compound  symmetry  system  functional  remark  result  observed
AgI  Fm-3m  -  PBE0  -  computed VBM–CBM gap 2.09 eV  AgI (phase not stated): band gap = 2.8 eV (298 K)
WSeTe  -  2D slab, +1% biaxial strain in its plane  LDA  doubtful  E_vac − E_CBM 4.17 eV  -
tetragonal ZnIr2B2  I4/mmm  -2.4% biaxial strain in the (001) plane  PET-OMAD-S+D3(BJ) (machine-learned potential)  -  atomic volume 10.5 Å^3/atom  unstrained ZnIr2B2 (I4/mmm): volume = 11.08 Å³/atom (diffraction)
rhombohedral AlBSb2  R3m  -  PBEsol  -  lowest optical phonon frequency at Γ (imaginary shown as negative) 55.14 cm-1  -
orthorhombic TaTi2HfO8  Pmmm  -  SevenNet-l3i5 (machine-learned potential)  -  atomic volume 11.7 Å^3/atom  -
monoclinic AgCoP4  P2_1/c  on the lattice of CoAgAs4  PBE  -  DOS within ~0.4 eV of EF 0.506 states/eV per atom  -
HfSn3O8  P2/m  on the lattice of HfTi3O8  PBEsol  -  mean nearest-neighbour distance 2.005 angstrom; mean distance between the tin site and the 6 closest atoms 2.006 angstrom  -
orthorhombic Ga2B2N3As  Pmm2  at 6 GPa  GLLB-SC  -  electron effective mass m* 0.53 m_e  -
IrIn6Si2O8  Fm-3m  -3.6% biaxial strain in the (001) plane, other dimensions held  revTPSS  doubtful  DOS within ~0.4 eV of EF 0.144 states/eV per atom  -
orthorhombic TlMg10As  Amm2  -  LDA  -  DOS within ~0.4 eV of EF 0.398 states/eV per atom  -
low-cristobalite GaPO4  -  +1.6% uniaxial strain along [010], other dimensions held  PBEsol  doubtful  hole eff. mass (directional harmonic avg.) 3.393 m_e  -
hexagonal WC  -  -4.5% biaxial strain in the (0001) plane  r2SCAN  -  DOS within ~0.2 eV of EF 0.146 states/eV per atom  -